Calculated properties

With PET-MAD-S 1.6 (machine-learned potential), we obtain for Ge$_{7}$C (space group Amm2) a V/N of 21.0 Å3/atom.
With DFT-PBEsol, we obtain for hexagonal LiO (+1% uniaxial strain along [11-20], other dimensions held) an electron effective mass of 0.90 m0.
With rev-vdW-DF2, we obtain for simple cubic Sb (remark: doubtful: it includes the strain energy of another functional's geometry) a relative total energy (R$\bar{3}$m phase taken as zero) of 63.18 meV atom⁻¹.
With DFT-PBEsol, we obtain for Ge$_{3}$SiO$_{8}$ (space group R$\bar{3}$) an electron effective mass of 0.21 m0.
With DFT-PBEsol, we obtain for MoGeSi (space group I4mm) a V/N of 14.1 Å3/atom.
With revPBE, we obtain for Pd3Nb2Se8 (space group Pbam) (at 6 GPa) a calculated bandgap of 0.28 eV.
With DFT-PBE, we obtain for a two-dimensional (2D) nanosheet of Ge$_{2}$SSe (-1.2% biaxial strain in its plane) a mean NN distance of 2.468 Å, an out-of-plane distance between the outermost atoms of 2.510 Å, a shortest bond length from S to its first coordination sphere of 2.403 Å and a maximum distance from S to its first-shell neighbors of 2.510 Å.
With PET-OMat-S (machine-learned potential), we obtain for Na$_{3}$Hg (space group Fm$\bar{3}$m) a formation enthalpy of -0.16 eV per atom. When Na3Hg (phase not stated) is measured, the formation enthalpy is -46.9 kJ/mol.
With MACE-MPA-0+D3(BJ) (machine-learned potential), we obtain for CaAl$_{2}$HfO$_{6}$ (space group P4/mmm) a bulk elastic modulus of 200 GPa.
With DFT-PBE, we obtain for Na2In2S3 (space group C2/m) (+0.8% biaxial strain in the (010) plane) an E$_{strain}$ of 0.471 meV atom⁻¹ and an average in-plane normal stress (+ tensile, − compressive) of 0.471 GPa.
With PBE+U, we obtain for LuBi$_{2}$O$_{4}$Cl (space group P4/mmm) a V/N of 17.0 Å3/atom. Measurements on it find a volume of 16.18 Å³/atom (diffraction).
Calculations on WS$_{2}$ (space group P6$_{3}$/mmc) (-1% biaxial strain in the (0001) plane) with DFT (LDA) yield a V/N of 16.9 Å3/atom. When unstrained WS2 (P63/mmc) is measured, the volume is 17.68 Å³/atom (diffraction).